At the PBE level, monoclinic Si₂GeSn (No. 6) ((010)-plane biaxial strain: +1.5%) shows a volume of 25 Å³ per atom.

According to r2SCAN, orthorhombic Ti₂Pt₂GeSi (No. 31) (-1% uniaxial deformation along [010]) has a volume of 15 Å³ per atom.

According to MACE-MPA-0 (machine-learned potential), tetragonal NaLaTi₂O₆ (sodium lanthanum titanium oxide) (No. 121) (at p = 2 GPa) has a volume of 12 Å³ per atom.

According to PBE+U, EuIr3Ga2 (P6/mmm) has a volume of 18 Å³ per atom.

According to LDA, hexagonal SiGeC₂ (No. 187) ((101̄0)-plane biaxial strain: -2.25%) has a volume of 14 Å³ per atom.

According to PET-OMat-S (machine-learned potential), rock-salt MoN has a volume of 10 Å³ per atom. Experiment gives MoN (P63mc) a volume of 10.01 Å³/atom (diffraction).

According to MACE-MPA-0 (machine-learned potential), orthorhombic Fe₇Pt₈Ni intermetallic (No. 65) ((001)-plane biaxial strain: -1%) has a volume of 14 Å³ per atom.

At the PBE level, rhombohedral In₄Al₃P₃As₄ (No. 160) shows a volume of 26 Å³ per atom.

At the PBEsol level, L12 FePt₃ (remark: not the ground state) shows a volume of 14 Å³ per atom. Measurements on it find a volume of 14.42 Å³/atom (diffraction).

At the SevenNet-l3i5 (machine-learned potential) level, monoclinic PbCd₂S₃ (lead cadmium sulfide) (No. 9) (-3.6% uniaxial deformation along [010]) shows a volume of 29 Å³ per atom.

At the vdW-DF-cx level, hexagonal InGaO₂ (indium gallium oxide) (No. 194) shows a volume of 13 Å³ per atom.

At the PET-OMAD-S (machine-learned potential) level, orthorhombic Sn₂SiGeO₈ (No. 47) ((001)-plane biaxial strain: -1%) shows a volume of 10 Å³ per atom.

At the PBEsol level, B1 InN shows a volume of 12 Å³ per atom. As measured, InN (P63mc) has a volume of 15.39 Å³/atom (diffraction).

According to PET-MAD-S 1.6 (machine-learned potential), orthorhombic Hf₂ZrTiO₈ (hafnium zirconium titanium oxide) (No. 35) (-1% uniaxial deformation along [100]) has a volume of 12 Å³ per atom.

According to PBEsol, ZnTe (P63mc) has a volume of 28 Å³ per atom. In experiments on ZnTe (F-43m), the volume is 28.22 Å³/atom (diffraction).

At the r2SCAN level, perovskite RbMnF₃ ((001)-plane biaxial strain: +0.8%) shows a volume of 15 Å³ per atom.